First-principles data

Within rev-vdW-DF2, FeC2N2Se2 [C2/m] (cell parameters taken from FeC2N2S2) (remark: doubtful) is found to have a calculated band gap Eg of 0.7 eV.
Within DFT-PBE, TaNb3C2N2 [C2/m] (+3% equibiaxial strain in (100)) is found to have a calculated band gap Eg of 0.0 eV.
wurtzite InN [P63mc] was studied in DFT-HSE06, where its calculated band gap Eg equals 0.8 eV. Measurements on it find a band gap of 0.7 eV (approximate).
Within DFT-r2SCAN, SrZn2Ge2 [I4/mmm] is found to have a calculated band gap Eg of 0.0 eV. In experiments on SrZn2Ge2 (I4/mmm), the band gap is 0 eV (metallic, no gap).
PbGeSi14 [P-42m] (+0.8% [001] uniaxial strain) was studied in optB86b-vdW (remark: doubtful: the gap is so narrow that the bands may be crossed or inverted), where its calculated band gap Eg equals 0.1 eV.
Within PBE0@PBE, MgZnO2 [P3m1] (-3% biaxial strain in the (10-10) plane, other dimensions held) is found to have a calculated band gap Eg of 5.3 eV. Experimentally, Mg0.5Zn0.5O (alloy) has a band gap of 4.5 eV (film, metastable solid solution).
ScGaN2 [Imma] was studied in DFT-PBEsol, where its calculated band gap Eg equals 0.0 eV.
Within GW (G0W0 from PBE), gallium phosphide is found to have a calculated band gap Eg of 2.2 eV. In experiments on GaP (F-43m), the band gap is 2.26 eV (300 K).
Within DFT-r2SCAN, Si2CGe [I-42d] (+2% biaxial strain in the (001) plane) is found to have a calculated band gap Eg of 0.4 eV.
4H-silicon carbide [P63mc] was studied in DFT-r2SCAN, where its calculated band gap Eg equals 2.6 eV. Measurements on it find a band gap of 3.26 eV (4H polytype).
manganese(II) iodide [C2/m] was studied in r²SCAN+rVV10, where its calculated band gap Eg equals 2.3 eV. Measurements on MnI2 (P-3m1) find a band gap of 4.4 eV (film, 1 layer, scanning tunnelling microscopy and spectroscopy).
Within DFT (LDA), NaPbZrNbO6 [F-43m] is found to have a calculated band gap Eg of 2.5 eV.
Na2SeO [P-6m2] (5 GPa) was studied in HSE06@PBE, where its calculated band gap Eg equals 1.2 eV.
CdZnSnO4 [Pmc21] was studied in DFT-HSE06, where its calculated band gap Eg equals 2.0 eV.
Within DFT-PBE, SnHfGe2 [R3m] is found to have a calculated band gap Eg of 0.0 eV.
Cd3HgTe4 [P-43m] (+2% biaxial strain in the (001) plane) was studied in HSE06@PBE, where its calculated band gap Eg equals 1.0 eV. As measured, Cd0.75Hg0.25Te (alloy, F-43m) has an optical gap of 1.15 eV (film, electrodeposited as x = 0.72, annealed at 300 C with Hg loss, optical absorption).
Ge5Si3 [P3m1] (-0.5% [11-20] uniaxial strain) was studied in DFT-HSE06 (remark: doubtful: the step to a band edge, which was taken from another method's bands, may not hold here), where its calculated band gap Eg equals 0.8 eV.
Within RPBE, SnSi4C5 [I-4m2] (under +3.38% shear between [110] and [001]) is found to have a calculated band gap Eg of 1.1 eV.
Within PBE+rVV10L, AuInI4 [R-3m] is found to have a calculated band gap Eg of 0.0 eV.
Within DFT-PBEsol, ZrWC [P3m1] (on the lattice of TiWC) is found to have a calculated band gap Eg of 0.0 eV.
Pb2ZrHfO6 [R3m] was studied in GW (G0W0 from PBE), where its calculated band gap Eg equals 3.4 eV.
Within HSE06@PBE, silicon diselenide [I-42d] is found to have a calculated band gap Eg of 3.3 eV. In experiments on SiSe2 (phase not stated), the band gap is 2.4 eV.
Within DFT-r2SCAN, Ag2Cu2SeTe [P4mm] (cell parameters taken from Na2Cu2SeTe) is found to have a calculated band gap Eg of 0.0 eV.
Within SCAN, CaBi2SnO6 [R-3] (+1.5% equibiaxial strain in (0001)) is found to have a calculated band gap Eg of 3.1 eV.
HfZrGe2O8 [C222] (on the lattice of HfZrMo2O8) was studied in DFT-PBE, where its calculated band gap Eg equals 2.3 eV.
Within HSE06@PBE, WMoSe3Te [P3m1] (uniaxial strain ∥ [1-100]: -4.5%, transverse dimensions constant) is found to have a calculated band gap Eg of 1.0 eV.
Within GLLB-SC, hexagonal Na3Sb [P63/mmc] is found to have a calculated band gap Eg of 1.9 eV. Experiment gives it a band gap of 1.1 eV (α).
Within rev-vdW-DF2, CdP2SnS6 [R-3] (R-3 order with 100% unlike pairs) is found to have a calculated band gap Eg of 1.4 eV.
Within B3LYP, HfZrTi2O8 [C222] ((001) in-plane biaxial strain of +1.5%, no out-of-plane cell relaxation) is found to have a calculated band gap Eg of 4.0 eV.
Within DFT (LDA), BiSbS3 [C2] (+1.2% equibiaxial strain in (100)) is found to have a calculated band gap Eg of 1.1 eV.
Within PBEsol0, rock salt lithium hydride is found to have a calculated band gap Eg of 3.9 eV.
K2Sr3La2O7 [Immm] (+1.2% [100] uniaxial strain) was studied in DFT-PBEsol, where its calculated band gap Eg equals 2.2 eV.